Computed values

formula; space group; system; experiment; theory; remark; result
ZrSnPt3Se10; P3m1; 6 GPa; -; rVV10; -; density of electronic states g(E) within roughly 0.4 eV on either side of the Fermi level 0.224 states/eV per atom
Sc2Se2Te; Immm; lattice parameters set to Y2Se2Te values; -; DD-r2SCANH; -; computed lowest direct bandgap 2.389 eV
Bi2InSbSe6; Pm; -; -; CAM-B3LYP; -; computed VBM–CBM gap 3.37 eV
In3Al2P2Bi3; R3m; lattice parameters set to In3Al2P2Sb3 values; -; HSE06; -; density of electronic states g(E) within roughly 0.2 eV on either side of the Fermi level 0.039 states/eV per atom
Cu2In2STe2Se; P1; -; -; PET-MAD-S 1.6 (machine-learned potential); -; "transverse elastic wave velocity in the polycrystal 1.929 km s⁻¹; Debye temperature from elastic wave velocities 216.5 K"
Mg2AlGa3O8; Cm; -; -; r2SCAN; doubtful; hole effective mass (harmonic mean over directions) 1.675 m_0
Zn3S2Se; R3m; +4.5% biaxial strain parallel to (0001); -; r2SCAN; -; strain component in the direction normal to (0001) -2.554 %
NbRhGe; F-43m; -; -; WC; -; formation energy -0.59 eV atom⁻¹
TaNb6Ag; Pm-3; -; -; MACE-MPA-0 (machine-learned potential); -; lowest zone-centre optic mode frequency (negative when imaginary) 83.80 cm-1
Rb2Ra2O3; C2/m; -; -; PBEsol; doubtful; low-frequency dielectric constant 17.7
NaHg2GaS4; I-42m; -; -; r2SCAN; -; "density 5.275 g/cm^3; mean NN distance 2.406 angstrom; unit-cell parameter a 6.117 angstrom; cell parameter along the c axis 10.47 angstrom; average Na-site bond length (4 nearest neighbors) 2.719 angstrom"
LaAlCl6; Fm-3m; -; -; PBEsol; without LO-TO splitting; maximum zone-center phonon frequency (no LO-TO splitting) 351 cm-1
calcium peroxide; Pna21; -; CaO2 (tetragonal, I4/mmm): refractive index 1.895 (at 589 nm); r2SCAN+D3(BJ)-ATM; -; "lowest zone-centre optic mode frequency (negative when imaginary) 139.0 cm-1; mean high-frequency relative permittivity 3.219; mean long-wavelength refractive index 1.794"
CdInAlTe4; I-4; -; -; HSE06; -; computed VBM–CBM gap 1.96 eV
LiSbO2; C2/c; -; -; HSE06; -; computed lowest direct bandgap 3.559 eV
Sr3BaS4; Cmmm; -; -; r2SCAN; -; formation energy -2.44 eV atom⁻¹
Pd2Au; C2/c; -; -; EAM (force field); -; cell volume per atom 15.5 A^3/atom
ScAlF6; Fm-3m; -; -; r2SCAN; doubtful; hole effective mass (harmonic mean over directions) 2.998 m_0
Ti2CoAl; F-43m; -; -; LDA; -; "density of electronic states g(E) within roughly 0.2 eV on either side of the Fermi level 1.123 states/eV per atom; average v_F 1.435 10⁵ m/s; spin polarisation near the Fermi level 83.32 %; highest spin moment of any atom 1.108 μ_B"
PTO; Pm-3m; lattice parameters set to PbWO3 values; unstrained PbTiO3 (tetragonal perovskite, P4mm): highest zone-centre phonon 626.8 cm⁻¹ (ceramic, 300 K, unpolarised Raman); vdW-DF3-opt1; without LO-TO splitting; maximum zone-center phonon frequency (no LO-TO splitting) 443 cm-1
AgCuMn2O4; P-6m2; -; -; optB86b-vdW; not the ground state; "density of electronic states g(E) within roughly 0.2 eV on either side of the Fermi level 0.491 states/eV per atom; spin polarisation near the Fermi level 81.57 %; highest spin moment of any atom 3.656 μ_B"
BaScTe2F; P4/mmm; -; -; r2SCAN0+SOC; -; computed lowest direct bandgap 1.717 eV
LiAgTa2O6; R3; -; -; HISS; -; computed lowest direct bandgap 4.662 eV
RbAg5; P6/mmm; -; -; rev-vdW-DF2; -; cell volume per atom 22.9 A^3/atom
FrK2F3; P-3m1; +2.4% axial strain in the [0001] direction; -; HSE06; without LO-TO splitting; maximum zone-center phonon frequency (no LO-TO splitting) 264 cm-1
Sr2ScO3Cl; P4/nmm; -3% uniaxial strain along [110]; -; HSE06; -; computed VBM–CBM gap 5.41 eV
Zn2SnSeS3; Cm; -; -; PBEsol; -; bulk modulus B_0 39 GPa
CsLiSe; P4/nmm; -; -; GW (G0W0@PBE); -; computed lowest direct bandgap 3.885 eV
BaSc2AgZn; I4mm; -; -; AM05; -; cell volume per atom 26.0 A^3/atom
SrRuIrS6; P312; -; -; PBEsol; without LO-TO splitting; maximum zone-center phonon frequency (no LO-TO splitting) 358 cm-1
Ta2W2Ru; Fmmm; -; -; PBEsol; -; cell volume per atom 16.0 A^3/atom
LiBiSSe; R3m; -; -; r2SCAN; -; "density 5.922 g/cm^3; mean NN distance 2.792 angstrom; unit-cell parameter a 4.038 angstrom; cell parameter along the c axis 19.47 angstrom; average Li-site bond length (6 nearest neighbors) 2.800 angstrom"